{"formula": "rhombohedral nickel oxide", "sg": "R-3m, #166", "xc": "PW91", "max. atomic spin moment ms [Bohr magnetons]": 1.328, "experiment": "ordered moment 1.94 μB (for Ni, 2 K, neutron powder diffraction)"}
{"formula": "monoclinic calcium titanium manganese oxide Ca2Ti2MnO8", "sg": "C2/m, #12", "xc": "r2SCAN", "max. atomic spin moment ms [Bohr magnetons]": 2.503}
{"formula": "anti-La2O3-type Mg3Sb2", "case": "Ag on the Mg site (6-fold site), -1.5% biaxial strain in the (0001) plane, 1/27 doping", "xc": "HSE06", "max. atomic spin moment ms [Bohr magnetons]": 0.040}
{"formula": "monoclinic cesium manganese telluride Cs2MnTe2", "sg": "C2/c, #15", "xc": "PBE", "max. atomic spin moment ms [Bohr magnetons]": 4.109}
{"formula": "cubic magnesium telluride", "sg": "F-43m, #216", "case": "neutral Cu interstitial defect, 32 atoms per supercell", "xc": "WC", "max. atomic spin moment ms [Bohr magnetons]": 0.164}
{"formula": "rhombohedral nickel bromide", "sg": "R-3m, #166", "case": "isolated sheet, 1L nanosheet", "xc": "LDA", "max. atomic spin moment ms [Bohr magnetons]": 1.308}
{"formula": "rhombohedral CrLiSSe (11-20) surface", "sg": "R3m, #160", "case": "7.2 Å slab", "xc": "vdW-DF-cx", "max. atomic spin moment ms [Bohr magnetons]": 3.038}
{"formula": "rhombohedral titanium aluminum oxide TiAlO3 (11-20) surface", "sg": "R3c, #161", "case": "9.9 Å slab", "xc": "HSE03", "max. atomic spin moment ms [Bohr magnetons]": 0.713}
{"formula": "MnO", "sg": "R-3m", "xc": "PBE+U", "max. atomic spin moment ms [Bohr magnetons]": 4.601, "experiment": "ordered moment 4.7 μB (NaCl type, rhombohedrally distorted, for Mn)"}
{"formula": "trigonal H2FeO2", "sg": "P-3m1, #164", "case": "isolated sheet, 2 ML", "xc": "vdW-DF", "max. atomic spin moment ms [Bohr magnetons]": 3.654}
{"formula": "cubic tungsten trioxide", "case": "neutral W vacancy, 32 atoms per supercell", "xc": "PBEsol", "remark": "doubtful", "max. atomic spin moment ms [Bohr magnetons]": 0.728}
{"formula": "monoclinic H2InCrO4", "sg": "Pm, #6", "xc": "WC", "max. atomic spin moment ms [Bohr magnetons]": 2.803}
{"formula": "rhombohedral ordered Ge0.5Si0.5CrTe3", "sg": "R3, #146", "case": "isolated sheet, 2 ML", "xc": "rVV10", "max. atomic spin moment ms [Bohr magnetons]": 2.994}
{"formula": "orthorhombic intermetallic Ni2PdAu", "sg": "Pmm2, #25", "xc": "PBEsol", "max. atomic spin moment ms [Bohr magnetons]": 0.738}
{"formula": "cubic molybdenum cobalt silicide MoCoSi", "sg": "F-43m, #216", "xc": "LAK", "max. atomic spin moment ms [Bohr magnetons]": 0.504}
{"formula": "trigonal gadolinium oxyselenide", "sg": "P-3m1, #164", "xc": "LAK", "max. atomic spin moment ms [Bohr magnetons]": 6.704}
{"formula": "monoclinic ordered In0.5Al0.5N", "sg": "Cm, #8", "case": "neutral Al vacancy (site 2 of 3), 36 atoms per supercell", "xc": "PBEsol", "remark": "doubtful", "max. atomic spin moment ms [Bohr magnetons]": 0.455}
{"formula": "MnHgTe2", "sg": "R3m", "case": "(11-20) surface, 6.8 Å film", "xc": "PBEsol", "remark": "not the ground state", "max. atomic spin moment ms [Bohr magnetons]": 4.130}
{"formula": "hexagonal scandium oxysulfide", "sg": "P6_3/mmc, #194", "case": "neutral Sc vacancy, 30 atoms per supercell", "xc": "rSCAN", "max. atomic spin moment ms [Bohr magnetons]": 0.136}
{"formula": "FeCo5", "sg": "P-6m2", "case": "(11-20) surface, 4.9 Å film", "xc": "PBEsol", "max. atomic spin moment ms [Bohr magnetons]": 2.839}
{"formula": "H4NF-I", "case": "neutral H vacancy (site 2 of 2), 36 atoms per supercell", "xc": "r2SCAN", "remark": "doubtful", "max. atomic spin moment ms [Bohr magnetons]": 0.676}
{"formula": "antimony telluride", "case": "neutral Te vacancy (6-fold site) in a sheet, in-plane strain εxx = εyy = -2%, 45 atoms per cell", "xc": "HSE06", "max. atomic spin moment ms [Bohr magnetons]": 0.000}
{"formula": "monoclinic manganese phosphorus trisulfide", "sg": "C2/m, #12", "xc": "r2SCAN", "max. atomic spin moment ms [Bohr magnetons]": 4.355, "experiment": "ordered moment 4.43 μB (for Mn, by neutron diffraction)"}
{"formula": "titanium nitride", "case": "(110)-oriented slab, thickness of about 9 Å, with substitution of the outermost Ti by Cr", "xc": "PBE", "remark": "doubtful", "max. atomic spin moment ms [Bohr magnetons]": 1.403}